Simulation summary

With DFT (LDA), we obtain for a free-standing 2D crystal of S4 Sn1 Zr1 (remark: doubtful: the gap is so narrow that the bands may be crossed or inverted) a calculated bandgap of 0.14 eV. Calculations on Ga1 In1 in No. 221 with DFT (PBEsol) yield a DOS within ~0.2 eV of EF of 0.424 states/eV per atom, a mean magnitude of the group velocity on the Fermi surface of 14.47 10⁵ m/s, a C11 of 52.36 GPa, a C12 of 52.28 GPa and a C44 of 13.17 GPa. With GW (G0W0 from PBE), we obtain for rutile GeO2 a calculated bandgap of 4.05 eV. As measured, it has a band gap of 4.6 eV (rutile, single crystal, spectroscopic ellipsometry). Calculations on Ag3 As1 in No. 185 with DFT (PBEsol) yield an atomic volume of 17.7 Å³ per atom.